[r2SCAN] BaYAgTe3 (space group Cmcm): volume = 32.8 Å3/atom; vs expt.: volume = 31.42 Å³/atom (diffraction)
[r2SCAN] LiSrBi (space group F-43m): density ρ = 4.72 g/cm3, E_coh = 2.74 eV per atom
[HSE06] cotunnite-type PbBr2 (space group Pnma): theoretical bandgap energy = 4.05 eV; vs expt.: optical gap = 3.93 eV (8 K, two-photon excitation spectroscopy)
[a Pourbaix diagram (r2SCAN, with tabulated energies of ions and oxides)] PtSbSe (space group P213): fraction of non-O, non-H atoms dissolved or released as gas at pH 1 and 0.8 V = 33 %, volume ratio of oxygen-containing solid products to the parent phase at pH 1 and 0.8 V = 0.6, ΔG_pbx (pH 1, 0.8 V) = 0.56 eV per atom
[r2SCAN] Mn2CoAl (space group F-43m): ΔH_f = -0.29 eV per atom
[r2SCAN] Sr3Fe2O5 (space group Immm): total magnetic moment per atom = 0.00 μ_B/atom
[r2SCAN] Ta3Mo2Ni2C3 (space group I4/mmm): total magnetic moment per atom = 0.00 μ_B/atom
[r2SCAN+rVV10] GdPtCu2Zn2 (space group Cm): highest magnetic moment on any atom = 7.07 μB, net magnetization = 0.00 T, abs(P(E_F)) = 0.0 %, E(lowest non-FM order) − E(FM) = -13 meV per magnetic atom
[r2SCAN] Na6Pt3H10 (space group Fmmm): ΔH_f = -0.42 eV per atom
[r2SCAN] PdCuSn (space group Pnma): ΔH_f = -0.22 eV per atom
[PBE] AlZrF6 (space group Fm-3m): total magnetic moment per atom = 0.12 μ_B/atom
[r2SCAN] KLi4Br5 (space group I-4): total magnetic moment per atom = 0.00 μ_B/atom
[r2SCAN] BaCdAu2(CN)6 (space group P1): volume = 20.3 Å3/atom
[r2SCAN+rVV10] UOCl3 (space group Cmcm): highest magnetic moment on any atom = 0.90 μB, net magnetization = 0.00 T, E(lowest non-FM order) − E(FM) = -10 meV per magnetic atom
[PBE] SrCaSc2O5 (space group C2/m): total magnetic moment per atom = 0.00 μ_B/atom
[r2SCAN+rVV10] CsRbPd2F6 (space group Fm-3m): E(lowest non-FM order) − E(FM) = -372 meV per magnetic atom
[r2SCAN+rVV10] BiAuOBr2 (space group Cmme): ΔH_f = -0.80 eV per atom
[r2SCAN+U] LiFe(AsO4)Cl (space group P2_1/m), element: Li: energy above hull after full Li removal = 183 meV per atom
[r2SCAN+rVV10] Ca3Rh5As (space group R-3m): volume = 17.3 Å3/atom
[r2SCAN+rVV10] CuMn2O5(OH) (space group Pmn2_1): volume = 8.4 Å3/atom
[r2SCAN0] CsIO3 (space group R3m): volume = 20.3 Å3/atom; vs expt.: volume = 20.37 Å³/atom (296 K, diffraction)
[HSE06 under pressure (with r2SCAN's cells and pressures)] scheelite-type TlTcO4: volume deformation potential a_V of the smallest direct HSE06 gap = 7.08 eV
[r2SCAN+rVV10] glaserite-type K3LuV2O8: shear modulus G = 32 GPa, Young's modulus = 80 GPa
[r2SCAN+rVV10 (on a learned potential's structures, which DFT didn't relax again where its forces were small, with any size correction from that potential's own relaxations)] Li2PbF6 (space group P-31m), ion: Li, by: vacancy, directions: 1: lithium vacancy migration energy = 0.50 eV